DFT results

With r²SCAN+rVV10, we obtain for NdFeTe3 (space group P4/nmm, no. 129) (remark: 4f moments left out) a maximum atomic magnetic moment μ_max of 3.16 μ_B, a saturation magnetic polarisation J_s of 0.00 T, a magnitude of the spin polarisation of the Fermi-level density of states of 0.00 % and an energy advantage of parallel spin alignment over the best alternative arrangement of -266 meV per magnetic atom. Calculations on the strontium dibromide (1 1 0) surface (space group P42/mnm, no. 136) with DFT (r2SCAN) yield an E_surf of 0.21 J/m^2. Calculations on the AgAlF5 (1 0 -1) surface (space group C2/c, no. 15) with DFT (r2SCAN) yield an E_surf of 0.48 J/m^2. With PBEsol+DMFT at 600 K with U = 4.1 eV and a fixed double counting, paramagnetic, we obtain for Ni2Pd3 (space group I4/mmm, no. 139) (u: 4.1, double counting: fixed, bands: pbesol, kelvin: 600) a gap in the paramagnetic DMFT spectral function of 0.0 eV, a m*/m_band (DMFT) of 1.56, a DMFT electronic specific heat coefficient per formula unit of 58.3 mJ/(mol K²), a maximum persistent local magnetic moment along one axis in the paramagnetic state (DMFT) of 0.50 μ_B and a largest single-axis instantaneous local moment from dynamical mean-field theory of 1.12 μ_B. Calculations on Co6Pd2B (space group P4/mmm, no. 123) with DFT (r2SCAN) yield a G-modulus of 58 GPa and an E-modulus of 158 GPa. With DFT (r2SCAN), we obtain for MgAuAl3 (space group Cmcm, no. 63) an enthalpy of formation of -0.21 eV per atom. Calculations on Ni4Sn7As6 (space group R-3, no. 148) with DFT (r2SCAN) yield a G-modulus of 37 GPa and an E-modulus of 97 GPa. With r²SCAN+U+rVV10, we obtain for TiSnO2 (space group P2/m, no. 10) a density ρ of 5.53 g/cm^3, a ΔE vs. competing phases of 70 meV/atom and a DOS at E_F of 0.17 per eV per atom. With DFT (r2SCAN), we obtain for potassium monoferrite (space group Pbca, no. 61) a mean atomic volume of 15.4 Å³/atom. In the lab, it shows a volume of 15.55 Å³/atom (diffraction). Calculations on WMo3N6 (space group P63/mcm) with PET-MAD, harmonic, on a structure that the potential relaxed and DFT didn't yield a lowest zone-center optical phonon frequency (MLIP, imaginary shown as negative) of 99 cm-1, a highest Γ-point phonon frequency without LO-TO splitting (machine-learning potential) of 760 cm-1, a lowest vibrational wavenumber among modes that double the unit cell (machine-learned force field, negative when imaginary) of 67 cm-1, a MLIP minimum phonon frequency ω_min (negative if imaginary, otherwise 0) of 0 cm-1, a highest phonon frequency from a machine-learned interatomic potential of 760 cm-1 and an average phonon frequency from a machine-learning interatomic potential of 412 cm-1. With DFT-PBEsol, we obtain for the MnP-type platinum monogermanide (2 1 0) surface (space group Pnma, no. 62) a work function φ of 4.95 eV. With DFT (r2SCAN), we obtain for lautite (CuAsS) an enthalpy of formation of -0.24 eV per atom. In experiments on it, the formation enthalpy is -64.11 kJ/mol (298 K, EMF with Cu+ solid electrolyte). Calculations on sillenite Bi25FeO40 (space group P23, no. 195) with r²SCAN+U yield an enthalpy of formation of -1.36 eV per atom. With DFT (r2SCAN), we obtain for CuRh(SO4)2 (space group C2/m) a G-modulus of 26 GPa and an E-modulus of 69 GPa. With r²SCAN+rVV10, we obtain for ScAsTe (space group Pnma) a density ρ of 6.17 g/cm^3, a ΔE vs. competing phases of 22 meV/atom and an atomization energy per atom of 4.40 eV per atom. Calculations on K3NaGe2Si2 (space group Pnma, no. 62) with DFT (r2SCAN) yield a mean atomic volume of 31.5 Å³/atom. Calculations on Sc4Fe3CuSn4 (space group Pm, no. 6) with DFT (r2SCAN) yield a bulk modulus of 83 GPa. Calculations on La4Co4Tl (space group Cmc21, no. 36) (u: 6.6, double counting: fixed, bands: r2scan, kelvin: 600) with r²SCAN+DMFT at 600 K with U = 6.6 eV and a fixed double counting yield a DMFT magnetic-ion character of the band-edge states (lesser of the two edge values, 0 if there is no gap or a broad band defines it) of 0.00 %. Calculations on Ba3Ru2P4 (space group Immm) with DFT (r2SCAN) yield a net magnetic moment μ of 0.00 μB/atom. Calculations on diiron trisulfide (space group Cc, no. 9) with DFT (r2SCAN) yield a mean atomic volume of 21.5 Å³/atom. With DFT (r2SCAN), we obtain for Al2RhO5 (space group P21/c, no. 14) a density ρ of 5.35 g/cm^3, a ΔE vs. competing phases of 51 meV/atom, an atomization energy per atom of 5.73 eV per atom and a DOS at E_F of 0.08 per eV per atom. With DFT (r2SCAN), we obtain for B2 MnZn (space group Pm-3m, no. 221) a mean atomic volume of 14.1 Å³/atom. As measured, it has a volume of 14.47 Å³/atom (diffraction). Calculations on CoIr2S5 (space group P63/mmc, no. 194) with r²SCAN+rVV10 (remark: the magnetic order is undecided) yield a maximum atomic magnetic moment μ_max of 0.81 μ_B, a saturation magnetic polarisation J_s of 0.11 T, a magnitude of the spin polarisation of the Fermi-level density of states of 7 % and an energy advantage of parallel spin alignment over the best alternative arrangement of 2 meV per magnetic atom. Calculations on CoAu2Mo2Te5 (space group P-1, no. 2) with r²SCAN+rVV10 yield a density ρ of 8.72 g/cm^3, a ΔE vs. competing phases of 54 meV/atom, an atomization energy per atom of 3.87 eV per atom and a DOS at E_F of 0.17 per eV per atom. Calculations on ReN (space group P-3m1) with DFT (r2SCAN) yield a bulk modulus of 394 GPa. With DFT (r2SCAN), we obtain for the Nb4V3Mn11 (1 0 9) surface (space group P4/mmm, no. 123) an E_surf of 2.02 J/m^2. With r²SCAN+rVV10, we obtain for IrSbTe4 (space group P21/m, no. 11) an enthalpy of formation of -0.10 eV per atom. Calculations on Sr2CuNiCoFeN4 (space group P2) with DFT (r2SCAN) yield a maximum atomic magnetic moment μ_max of 2.93 μ_B, a saturation magnetic polarisation J_s of 0.00 T, a magnitude of the spin polarisation of the Fermi-level density of states of 100 % and an energy advantage of parallel spin alignment over the best alternative arrangement of -148 meV per magnetic atom. Calculations on BeAlAsTe (space group Pmn21, no. 31) with r²SCAN+rVV10 yield a net magnetic moment μ of 0.00 μB/atom. Calculations on Ag4RuO5 (space group P-1, no. 2) with DFT (r2SCAN) yield a maximum atomic magnetic moment μ_max of 1.33 μ_B, a saturation magnetic polarisation J_s of 0.00 T and an energy advantage of parallel spin alignment over the best alternative arrangement of -26 meV per magnetic atom. Calculations on HoCCl6 (space group P-1, no. 2) with r²SCAN+rVV10 yield a density ρ of 3.34 g/cm^3 and a ΔE vs. competing phases of 13 meV/atom. Calculations on CuMnCrO4 (space group Imma, no. 74) with r²SCAN+rVV10 yield a bulk modulus of 187 GPa.